{"formula": "AlB2-type YB2", "sg": "P6/mmm", "case": "+1% uniaxial strain along [11-20]", "xc": "r²SCAN", "remark": "without LO-TO splitting", "highest phonon wavenumber at q = 0 (without LO–TO splitting) [1/cm]": 630}
{"formula": "Ga3AlP4", "sg": "I-42m", "xc": "GFN1-xTB (tight binding)", "volume per atom [Å^3/atom]": 22.2}
{"formula": "CdTe (cadmium telluride)", "xc": "PBEsol", "a-axis lattice constant [angstrom]": 6.500, "calculated density [g/cc]": 5.804, "average distance from each atom to its closest neighbor [angstrom]": 2.815, "shortest interatomic distance involving Cd [angstrom]": 2.815, "observed": "a = 6.477 Å (sphalerite, 298 K), density 5.86 g/cm³ (cubic)"}
{"formula": "Sc2C", "sg": "R-3m", "case": "on the lattice of Y2C", "xc": "PBE", "electronic density of states near the Fermi level (within about 0.2 eV) [states/eV per atom]": 1.310, "mean magnitude of the group velocity on the Fermi surface [10⁵ m/s]": 1.848}
{"formula": "BeZnS2", "sg": "P3m1", "xc": "HSE06@PBE", "theoretical energy band gap [eV]": 4.22}
{"formula": "rhombohedral GaF₃", "xc": "PBEsol", "theoretical energy band gap [eV]": 4.98, "observed": "band gap 9.6 eV (rhombohedral)"}
{"formula": "B1 SrTe", "case": "at 0.5 GPa", "xc": "HSE06", "theoretical energy band gap [eV]": 2.34, "observed": "SrTe (Fm-3m) at ambient pressure: smallest direct gap 3.6 eV (optical spectroscopy)"}
{"formula": "RuIrAgCu intermetallic", "sg": "P3m1, No. 156", "xc": "PBE", "electronic density of states near the Fermi level (within about 0.2 eV) [states/eV per atom]": 0.805, "mean magnitude of the group velocity on the Fermi surface [10⁵ m/s]": 4.502}